Calculated properties

La4CoCl5 (C2/m), neutral Cl interstitial, 30-atom cell, from the pure elements; optPBE-vdW (remark: doubtful: it includes the strain energy of another functional's geometry); formation energy -3.22 eV
LaRhBN (P4/nmm), (001) surface, 7.5 Å film; HSE; density of states N(E) averaged over approximately EF ± 0.2 eV 0.253 states/eV per atom
triclinic Ag2CaSrO4 (P-1); r²SCAN; average distance from Ca to its 6 nearest neighbors 2.406 angstrom
orthorhombic Ni2Fe (Cmcm), (001) facet, 8.7 Å slab; r2SCAN+rVV10; total magnetic moment per atom 1.51 μB per atom
tetragonal Bi2U (P4/nmm); EV93 (remark: not the ground state); calculated band gap 0.00 eV [experiment: band gap 0 eV (a metal, no gap)]
hexagonal YLaO3 (P-6m2), point defect N_O, on 1 of 18 sublattice sites; SevenNet-l3i5 (machine-learned potential); ΔE_sub 5.14 eV
triclinic VS2N3Cl2 (P-1), point defect Va_N^0 (next to 2 S), periodic cell with 32 atoms; LDA; net magnetic moment of the simulation cell (spin only) 1 μ_B; highest spin moment of any atom 0.431 μ_B
tetragonal Ag2V3 (I4/mmm), (110) facet, 6.4 Å slab; r2SCAN+SOC; density of states N(E) averaged over approximately EF ± 0.2 eV 0.740 states/eV per atom
RhNb2S6, point defect Va_S^0 (site 1 of 3) in a sheet, periodic cell with 45 atoms; r²SCAN; electron work function 5.87 eV
orthorhombic Co4Hf3Si4 (Immm); r²SCAN; volume per atom 13.6 A^3/atom
VAlO3 (P21/m), (010) surface, 12.2 Å film; r²SCAN (remark: not the ground state); surface energy γ 1.58 J m⁻²
tetragonal Zn6ScY (P4/mmm), point defect Y_Sc^0, periodic cell with 32 atoms; GGA-PBEsol; density of states N(E) averaged over approximately EF ± 0.4 eV 0.291 states/eV per atom
ThSi2-type YSi2, point defect Pb_Si, on 1 of 20 sublattice sites; GGA-PBEsol; density of states N(E) averaged over approximately EF ± 0.4 eV 0.398 states/eV per atom
trigonal Cd6SSeTe4 (P3m1), point defect P_Te (site 3 of 4), on 1 of 12 sublattice sites; r²SCAN; lattice parameter a 4.461 angstrom; unit-cell parameter c 22.09 angstrom; ⟨d⟩ from the doped site to its 4 NNs 2.492 angstrom; relative variation of the volume per atom -2.111 %
AlMn2O6, thin (10-10)-oriented layer, slab thickness of about 8 Å, surface indexed in the ordered cell; EV93; total magnetic moment per atom 0.56 μB per atom
orthorhombic Al3Sc2N5 (Imm2), point defect S_N (next to 4 Al), on 1 of 25 sublattice sites; r2SCAN+rVV10 (remark: doubtful: it includes the strain energy of another functional's geometry); ΔE_sub 1.79 eV
orthorhombic Ag2GeSSe2 (Cmc21); HSE; calculated min. direct gap 1.334 eV
tetragonal RhY4 (I-42d), point defect Pd_Rh, on 1 of 6 sublattice sites; GGA-PBEsol; ΔE_sub 0.32 eV
wurtz-stannite MnCu2SiSe4; rVV10+U; highest spin moment of any atom 4.514 μ_B
monoclinic PtTiS3Se (Cm), point defect Ti_Pt^0, periodic cell with 36 atoms; vdW-DF2; calculated max. energy gap near EF 0.477 eV; calculated energy of the lowest unoccupied state relative to the highest occupied state 0.477 eV
tetragonal InAg12Au3 (P4/mmm), point defect In_Ag^0 (site 4 of 5), 32-atom supercell, elemental reference states; PET-MAD-S 1.6 (machine-learned potential); formation energy -0.22 eV
rhombohedral Al3Cu3Ni (R3m), (11-20) facet, 6.7 Å slab; r²SCAN; density of states N(E) averaged over approximately EF ± 0.2 eV 0.434 states/eV per atom
monoclinic AgSbTe2 (C2/m); GAM; volume per atom 31.9 A^3/atom [experiment: AgSbTe2 (P4/mmm): volume 27.91 Å³/atom (293 K, diffraction)]
orthorhombic IrSr2O3 (Immm); HSEsol; calculated band gap 0.00 eV